Computed values

Mg2C3 (magnesium sesquicarbide) [#12]
functional: HSE
calculated band gap: 2.35 eV

Hf3TiS8 [#166], freestanding sheet, 2-layer-thick film
functional: DFT-LDA
calculated band gap: 0.56 eV

RuBiO4 [#63]
functional: HSE
calculated band gap: 0.00 eV

Ga4AlN2As3 [R3m]
functional: GGA-PBEsol
calculated band gap: 0.00 eV

Rh3Pt [#194]
functional: GGA-PBEsol
calculated band gap: 0.00 eV

PbGeGa2F10 [#5]
functional: GGA-PBEsol
calculated band gap: 3.74 eV

Sr6IrRhC6P4N2 [#6]
functional: CAM-B3LYP
calculated band gap: 2.67 eV

wurtzite InP [P63mc]
functional: HSE12s
calculated band gap: 1.49 eV
observed: InP (P63mc): band gap 1.42 eV (nanostructure, 300 K, photoluminescence)